Compound  Space group  Functional  Remark  Result  observed
SnGe  Pmna  AM05  -  density of states within about 0.4 eV of the Fermi energy 0.121 states/eV per atom  -
CuRhAl2  P4/mmm  r2SCAN  -  density of states within about 0.4 eV of the Fermi energy 0.344 states/eV per atom; maximum zone-centre vibrational frequency of the computational cell 345.1 1/cm  -
Cu₃AsSe₃S  R3m  LDA  -  density of states within about 0.4 eV of the Fermi energy 0.446 states/eV per atom; maximum zone-centre vibrational frequency of the computational cell 325.4 1/cm; ΔH_mix relative to Cu₃AsS₄ (P4̄3m) and Cu₃AsSe₄ (P4̄3m) 3.822 meV per atom  -
Sn₈PtIr₃  Pm3̄m  HSE06  doubtful  density of states within about 0.4 eV of the Fermi energy 0.260 states/eV per atom  -
NiLaO₃  R3̄c  r²SCAN+SOC  -  density of states within about 0.4 eV of the Fermi energy 0.121 states/eV per atom; highest spin moment of any atom 0.991 μB; highest atom-resolved orbital moment mL in absolute value 0.045 μB  -
Mn₂PrGe₂  I4/mmm  PBEsol+SOC  doubtful: the run may have ended in a false, metastable or unconverged electronic or spin state  density of states within about 0.4 eV of the Fermi energy 1.929 states/eV per atom; highest spin moment of any atom 1.928 μB; highest atom-resolved orbital moment mL in absolute value 2.112 μB  ordered moment = 3.23 μB (for Mn, 10 K, neutron diffraction)
Ba2Ca6ZnAg3  I4mm  r²SCAN+SOC  -  density of states within about 0.4 eV of the Fermi energy 0.827 states/eV per atom  -
Re₂S₂TeSe  Imm2  WC  -  density of states within about 0.4 eV of the Fermi energy 0.208 states/eV per atom; ΔH_mix relative to ReSTe (F4̄3m) and ReSSe (F4̄3m) 12.83 meV per atom  -